First-principles data

Formula	Symmetry	Case	expt.	Theory	Remark	Result
SrAg2Te2	I4/mmm	neutral Te vacancy, 25-atom cell	-	optB88-vdW	-	calculated largest E<sub>g</sub> near the Fermi energy 1.037 eV; calculated HOMO-LUMO gap 1.037 eV
cadmium mercury zinc telluride (CdHg<sub>3</sub>ZnTe<sub>5</sub>)	R3m, #160	-	-	HSE	-	calculated largest E<sub>g</sub> near the Fermi energy 0.410 eV; calculated HOMO-LUMO gap 0.410 eV
potassium sodium ruthenium oxide (KNaRu<sub>2</sub>O<sub>6</sub>)	C2/c, #15	Cs replacing K (CsK), 1 in 4	-	revPBE0	not the ground state	calculated largest E<sub>g</sub> near the Fermi energy 3.158 eV; calculated HOMO-LUMO gap 3.158 eV; total spin magnetic moment of the cell 8 μ_B; maximum atom-resolved spin moment 0.490 μ_B
zirconium titanium oxide (ZrTiO<sub>4</sub>)	P2/c, #13	Bi replacing Zr (BiZr), 1 in 4	undoped ZrTiO4 (alloy, Pbcn): band gap 3.65 eV (diffuse reflectance at room temperature)	LAK	-	calculated largest E<sub>g</sub> near the Fermi energy 2.432 eV; calculated HOMO-LUMO gap 0.000 eV